Q: What does MACE-MPA-0 (machine-learned potential) give for kesterite-type CZTS?
A: The cell volume per atom is 20.4 Å³/atom.
Measurements on it find a volume of 20.02 Å³/atom (293 K, diffraction).